Simulation summary

compound; symmetry; method; remark; net magnetic moment μ [Bohr magnetons per atom]; expt.
Sr4Fe3O10; I4/mmm; r2SCAN+U; the magnetic order is undecided; 0.71; -
BaMo₆Se₈; R3̄; DFT (r2SCAN); -; 0.00; -
marcasite-type CrSb₂; -; DFT (r2SCAN); -; 0.00; CrSb2 (I4/mcm): saturation moment per atom = 0.4 μB (saturation moment)
ScRh₂Sn₂; Pmmn; DFT (r2SCAN); -; 0.00; -
C₂H₄O₂SeS; Pc; r2SCAN+D4; -; 0.00; -
NaPtPb₂; Cmcm; r2SCAN-L; -; 0.00; -
V₃Rh₅; Amm2; OFR2; -; 0.00; -
NaYO₂; C2/c; hybrid DFT (HSE06); -; 0.00; -
Na₂(BH₄)Br; R3m; DFT (r2SCAN); -; 0.00; -
Tm₄Mn₄Sn₇; I4/mmm; DFT (r2SCAN); 4f moments left out; 0.00; -
SmTl; P4/mmm; r2SCAN+rVV10; "4f moments left out; the magnetic order is undecided"; 0.00; -
Cu3Mo2O9; P21/m; DFT (r2SCAN); -; 0.00; -
HfTi₅N₅; Cm; DFT (r2SCAN); -; 0.00; -
Li₈TiO₆; P6₃cm; DFT (r2SCAN); -; 0.00; -
Ho2Ta2C3; C2/m; DFT (r2SCAN); 4f moments left out; 0.00; -
TiV₂N; P4/nmm; DFT (r2SCAN); -; 0.00; -